DFT results

Q: What does r2SCAN+D3(BJ)-ATM give for W₃ReS₅Se₃ [P3m1]?
A: The electronic DOS in a window of about ±0.4 eV centered on the Fermi energy is 0.170 states/eV per atom, the spin polarisation of the electronic states near the Fermi level is 49.46 % and the maximum spin magnetic moment on a single atom is 0.547 μB.

Task: estimate the r2SCAN+SOC result for NbWMo2S8 [Imm2] (+1% biaxial strain in the (010) plane).
Answer: electronic DOS in a window of about ±0.4 eV centered on the Fermi energy 0.206 states/eV per atom

Q: What does r²SCAN give for tetragonal CrN [I4/mmm] (-4.5% (001) biaxial strain, out-of-plane dimension fixed)?
A: The electronic DOS in a window of about ±0.4 eV centered on the Fermi energy is 0.365 states/eV per atom and the maximum spin magnetic moment on a single atom is 2.439 μB.
Experimentally, unstrained CrN (orthorhombic antiferromagnetic, Pnma) has an ordered moment of 2.36 μB (for Cr, neutron diffraction).

Q: What does LDA give for Zr4Co7Ge6 [Im-3m] (+0.8% biaxial strain in the (001) plane)?
A: The electronic DOS in a window of about ±0.4 eV centered on the Fermi energy is 0.522 states/eV per atom.

Task: estimate the PBE result for trigonal Fe$_{3}$Co$_{4}$Ni$_{2}$Ge$_{3}$ [P-3m1] (in the unit cell of Fe$_{3}$Co$_{4}$Ni$_{2}$Si$_{3}$).
Answer: electronic DOS in a window of about ±0.4 eV centered on the Fermi energy 0.896 states/eV per atom, spin polarisation of the electronic states near the Fermi level -49.78 % and maximum spin magnetic moment on a single atom 2.748 μB

Q: What does r²SCAN give for CoF3 [R-3c]?
A: The electronic DOS in a window of about ±0.4 eV centered on the Fermi energy is 0.686 states/eV per atom, the spin polarisation of the electronic states near the Fermi level is -94.56 % and the maximum spin magnetic moment on a single atom is 3.258 μB.
Experiment gives it an ordered moment of 4.4 μB (for Co, 4.2 K).

Q: What does PW91 give for ZrSi [Cmmm] (started as Pmm2)?
A: The electronic DOS in a window of about ±0.4 eV centered on the Fermi energy is 0.526 states/eV per atom and the relative energy vs. the Cmmm polymorph is 0.35 meV atom⁻¹.

Q: What does PBE+D3(BJ) give for monoclinic ordered SnS$_{1.25}$Se$_{0.75}$ [Cm] (in the unit cell of Mo$_{4}$S$_{5}$Se$_{3}$)?
A: The electronic DOS in a window of about ±0.4 eV centered on the Fermi energy is 0.395 states/eV per atom.

Q: What does PBEsol give for monoclinic Nb$_{8}$CN$_{7}$ [C2/m] (-1% [100] uniaxial strain)?
A: The electronic DOS in a window of about ±0.4 eV centered on the Fermi energy is 0.271 states/eV per atom, the elastic strain energy is 1.728 meV atom⁻¹ and the σ (uniaxial, tension positive) is -4.963 GPa.

Task: estimate the vdW-DF-cx result for hexagonal HfW$_{3}$C$_{2}$ [P6$_{3}$/mmc] (biaxially strained by -2% in the (0001) plane).
Answer: electronic DOS in a window of about ±0.4 eV centered on the Fermi energy 0.690 states/eV per atom, elastic strain energy 13.75 meV atom⁻¹ and average in-plane stress (tensile positive) -9.142 GPa

Task: estimate the PBEsol result for hexagonal KCoNiIn$_{9}$ [P-6m2] (+2.4% (10-10) biaxial strain, out-of-plane dimension fixed) (remark: doubtful: the k-mesh, or the interpolation on it, may be too coarse).
Answer: electronic DOS in a window of about ±0.4 eV centered on the Fermi energy 0.361 states/eV per atom

Task: estimate the LDA result for orthorhombic Ta$_{8}$C$_{3}$N$_{5}$ [Pmmm] (ordered Pmmm structure with 58% unlike-atom pairs).
Answer: electronic DOS in a window of about ±0.4 eV centered on the Fermi energy 0.347 states/eV per atom